| formula | space group | theory | remark | result | observed |
|---|---|---|---|---|---|
| cubic Na3Ir4Sb4 | I-43m, #217 | PBE | - | net spin moment 0.00 μ_B/atom | - |
| orthorhombic LiI·H2O | Pmma, #51 | the Bethe-Salpeter equation (on r²SCAN's bands) | - | total oscillator strength per unit volume of the lowest-energy bright exciton 2.08 per nm³; singlet–triplet energy gap ΔEST 131.8 meV; BSE binding energy of the lowest singlet exciton 0.545 eV; first bright exciton energy above S1 69 meV | - |
| cubic lutetium trihydride | - | r²SCAN | - | heat of formation -0.57 eV atom⁻¹ | - |
| cubic LiPtSb | F-43m, #216 | r²SCAN+rVV10 | - | average volume per atom 19.0 Å3/atom | - |
| orthorhombic Na2SrZnSb2 | Pmc21, #26 | r²SCAN+rVV10 | - | heat of formation -0.72 eV atom⁻¹ | - |
| monoclinic TlGeI2Cl | Pm, #6 | r²SCAN+rVV10 | - | net spin moment 0.00 μ_B/atom | - |
| rock-salt LuSe | Fm-3m | r²SCAN | - | density 9.57 g/cm3; energy relative to competing phases 48 meV/atom; energy of cohesion 5.19 eV atom⁻¹; electronic density of states at the Fermi level N(EF) 0.46 per eV per atom | - |
| MoO3 | Pmc21 | r²SCAN+rVV10 | without LO-TO splitting | top zone-centre optical mode 1021 cm-1 | MoO3 (orthorhombic alpha, Pnma): highest zone-centre phonon = 994 cm⁻¹ (powder, micro-Raman) |